| compound | symmetry | system | method | V/N [A^3/atom] | lab value |
|---|---|---|---|---|---|
| Al3P2As | Imm2, no. 44 | - | r²SCAN | 21.2 | - |
| Zr2NbWC4 | C2/m, no. 12 | under uniaxial strain of -2.4% in the [100] direction | r²SCAN | 11.6 | - |
| Al3NPSb | Cm, no. 8 | under uniaxial strain of +1.5% in the [100] direction | PET-MAD-S 1.6 (machine-learned potential) | 18.6 | - |
| P2Pb2O7 | Fd-3m, no. 227 | - | SevenNet-0 (machine-learned potential) | 11.6 | P2Pb2O7 (P-1): volume = 13.86 Å³/atom (diffraction) |
| Hg3In2S6 | P3m1, no. 156 | - | rev-vdW-DF2 | 25.4 | - |
| In2Ga3Sb5 | I-4m2 | +0.8% biaxial strain in the (001) plane | vdW-DF-cx | 32.2 | - |
| Be5Sc | P6/mmm | -1% biaxial strain in the (0001) plane | PET-MAD-S 1.6 (machine-learned potential) | 10.2 | - |
| AuNiPdSn | P3m1, no. 156 | - | PET-OMat-S (machine-learned potential) | 18.6 | - |
| ordered In0.5Ga0.5As | P3m1, no. 156 | (11-20) biaxial strain, ε = -1.5% | PET-MAD-S 1.6 (machine-learned potential) | 25.2 | - |
| magnesium (Mg) | R-3m, no. 166 | - | LDA | 21.6 | Mg (P63/mmc): volume = 23.79 Å³/atom (diffraction) |
| MgSb2O6 | P42/mnm | +1.5% biaxial strain in the (001) plane | PBE | 11.9 | unstrained MgSb2O6 (P42/mnm): volume = 10.97 Å³/atom (diffraction) |
| ZnNi2O4 | Imma, no. 74 | under uniaxial strain of -2.25% in the [100] direction | PBEsol | 9.7 | - |
| 4H-silicon carbide | P63mc, no. 186 | - | LDA | 10.3 | SiC (24-layer polytype, R3m): volume = 10.37 Å³/atom (diffraction) |
| MgZnSiO4 | I212121, no. 24 | - | SevenNet-l3i5 (machine-learned potential) | 11.7 | - |
| PtSn4 | Ccce, no. 68 | (001) biaxial strain, ε = -3.6% | PET-MAD-S 1.6 (machine-learned potential) | 22.9 | unstrained PtSn4 (Ccce): volume = 23.39 Å³/atom (diffraction) |
| Pb4Si3C | P3m1, no. 156 | - | SevenNet-l3i5 (machine-learned potential) | 28.7 | - |
| Mg2Ti3O8 | P63mc, no. 186 | under uniaxial strain of -0.75% in the [0001] direction | rigid-ion Morse (force field) | 11.2 | - |
| karrooite (MgTi2O5) | Cmcm | at 6 GPa | PET-OMat-S (machine-learned potential) | 11.3 | MgTi2O5 (Cmcm) at ambient pressure: volume = 11.37 Å³/atom (diffraction) |
| In2GaP2Bi | P3m1, no. 156 | (0001) biaxial strain, ε = -0.5% | r²SCAN | 27.4 | - |
| CoNiO2 | R-3m, no. 166 | under uniaxial strain of -0.75% in the [0001] direction | PET-OMat-S (machine-learned potential) | 9.6 | - |
| quartz (silica) | P3121, no. 152 | - | LDA | 11.4 | volume = 12.58 Å³/atom (diffraction) |
| Fe2SeTe | P-6m2 | +3% uniaxial strain along [1-100] | SevenNet-l3i5 (machine-learned potential) | 17.0 | - |
| ScGa3O6 | P-3m1 | - | PBEsol | 10.6 | - |
| AgCo2Ni | P4mm, no. 99 | - | PET-OMat-S (machine-learned potential) | 12.6 | - |